Within PBE+rVV10L, Ba$_2$SrZrTi$_2$O$_9$ (space group Cmmm, #65) (remark: doubtful: it includes the strain energy of another functional's geometry) is found to have an energy of formation of -3.27 eV/atom.

Within HSE06@PBE, Ruddlesden-Popper Ba2PbO4 (space group I4/mmm) is found to have a calculated band gap of 2.35 eV. In the lab, it shows a band gap of 1.7 eV (tetragonal, powder).

Within PBEsol, an isolated sheet of Sb$_2$Ge$_3$O$_9$ (in-plane uniaxial ε = +1%, ⊥ shortest lattice translation) is found to have an electron affinity of 2.38 eV.

Within r2SCAN, AgThCuS$_3$ (space group Cmcm, #63) (constrained to the KThCuS$_3$ lattice) is found to have a mean distance to the nearest neighbour of 2.517 Å and a mean distance from the Ag site to its 6 nearest neighbours of 2.831 Å.

Within PBE, CuZnAlSb$_2$ (space group Pmmm, #47) is found to have a volume of 21.8 Å³/atom.

Within SCAN, Na4Br3Cl (space group Pm-3m) (+2% biaxial strain in the (001) plane, other dimensions held) is found to have a hole mass (harmonic mean over directions) of 1.111 m_e, an energy relative to the unstrained cell of 0.042 meV/atom and a mean in-plane stress, positive in tension of 1.092 GPa.

Within PBEsol, Ti$_2$NbN$_3$ (space group I4/mmm, #139) (under biaxial strain of +1.2% in the (001) plane) is found to have a volume of 9.9 Å³/atom.

In$_3$AlGaSb$_5$ (space group Cm, #8) was studied in MACE-MPA-0 (machine-learned potential), where its shear modulus (Hill average) equals 20.23 GPa and its Young's modulus (Hill average) equals 52.68 GPa.

LaFeSi (space group P4/nmm, #129) was studied in PBEsol, where its lattice constant a equals 4.046 Å, its lattice constant c equals 7.024 Å, its density equals 6.437 g/cm³, its mean distance to the nearest neighbour equals 2.530 Å, its shortest distance from La to its first shell of neighbours equals 2.985 Å and its longest distance from La to its first shell of neighbours equals 3.296 Å. In experiments on it, a = 4.11, c = 7.16 Å (tetragonal layered 111-type, powder X-ray diffraction).

InGaScAlSe6 (space group R3) was studied in PBEsol, where its density equals 5.336 g/cm³, its mean distance to the nearest neighbour equals 2.575 Å, its lattice constant a equals 6.617 Å, its lattice constant c equals 17.98 Å and its mean distance from the Se site to its 4 nearest neighbours equals 2.653 Å.

An isolated sheet of Bi$_2$SeTe$_2$ was studied in HSE06, where its calculated band gap equals 1.54 eV.

Zn$_2$SSe (space group P3m1, #156) was studied in PBEsol, where its volume equals 20.8 Å³/atom.